formula & symmetry & system & experiment & method & remark & maximum zone-center phonon frequency (no LO-TO splitting) [1/cm] \\
\hline
La$_2$Br$_4$ICl & Amm2 & at 2 GPa & - & r2SCAN & without LO-TO splitting & 206 \\
B$_4$P$_2$AsSb & P-4m2 & - & - & GFN1-xTB (tight binding) & without LO-TO splitting & 750 \\
BaRh$_3$B$_2$ & P6/mmm & - & - & HSE06 & without LO-TO splitting & 570 \\
LuMoO$_4$Cl & P-1 & - & - & PBEsol & without LO-TO splitting & 953 \\
TiWVC$_3$ & P3m1 & -1% biaxial strain in the (10-10) plane & - & PET-OMAD-S (machine-learned potential) & without LO-TO splitting & 697 \\
NbB$_3$ & R-3m & on the lattice of MoB3 & - & HSE06 & without LO-TO splitting & 912 \\
CaAg2 & Imma & +3% biaxial strain in the (010) plane, other dimensions held & - & PBEsol & without LO-TO splitting & 185 \\
BaGa$_2$Ge$_2$ & I4/mmm & - & - & PET-OMat-S (machine-learned potential) & without LO-TO splitting & 168 \\
B3 beryllium telluride & - & -0.5% uniaxial strain along [001] & BeTe (F-43m): highest zone-centre phonon 461 cm⁻¹ (film, Raman scattering) & r2SCAN & without LO-TO splitting & 458 \\
Ba2Rh & P63mc & - & - & HSE12 & without LO-TO splitting & 105 \\
ordered GaP$_{0.6}$Sb$_{0.4}$ & R3m & - & - & PBEsol & without LO-TO splitting & 354 \\
KRbLaYTe4 & P2/m & +0.8% biaxial strain in the (001) plane & - & PET-OMat-S (machine-learned potential) & without LO-TO splitting & 154 \\